B2O3 (space group Fdd2) by r2SCAN meta-GGA → formation energy -2.52 eV/atom; vs lab value: B2O3 (hexagonal, P3121): formation enthalpy -2.637 eV/atom
GaS2 (space group Aea2) by r2SCAN+rVV10 → formation energy -0.59 eV/atom
ZnTiSb2O6 (space group Pc) by r2SCAN+rVV10 → formation energy -2.01 eV/atom
rubidium ruthenate (space group Pnma, No. 62) by r2SCAN meta-GGA → formation energy -1.48 eV/atom
FeAl2B2 (space group P4/mbm, No. 127) by GGA-PBEsol → formation energy -0.23 eV/atom
silicon diselenide (space group Ibam, No. 72) by r2SCAN meta-GGA → formation energy -0.52 eV/atom; vs lab value: formation enthalpy -180 kJ/mol, or -0.61 eV/atom (298 K, thermochemical tables)
NbSeO4 (space group P1, No. 1) by r2SCAN+rVV10 → formation energy -1.95 eV/atom
BaIrGe3 (space group I4mm, No. 107) by r2SCAN meta-GGA → formation energy -0.56 eV/atom
GeSbAsSe5 (space group P2_1, No. 4) by r2SCAN+rVV10 → formation energy -0.23 eV/atom
TlF2 (space group R-3m, No. 166) by r2SCAN meta-GGA → formation energy -2.00 eV/atom
Sr2Pd2O5 (space group P2_1/m, No. 11) by r2SCAN meta-GGA → formation energy -1.69 eV/atom
Mn3CuAl2Ge2 (space group P-4m2, No. 115) by r2SCAN meta-GGA → formation energy -0.15 eV/atom
Cu2IrO4 (space group P-1) by r2SCAN meta-GGA → formation energy -0.76 eV/atom
Ag3RuCl6 (space group P21/c) by r2SCAN+rVV10 → formation energy -0.72 eV/atom
wurtzite aluminum arsenide (space group P6_3mc, No. 186), no spin by r2SCAN+rVV10 → formation energy -0.60 eV/atom; vs lab value: AlAs (cubic, F-43m): formation enthalpy -116.3 kJ/mol (298 K)
GdBi3O6 (space group Cm, No. 8) by r2SCAN+rVV10 → formation energy -1.96 eV/atom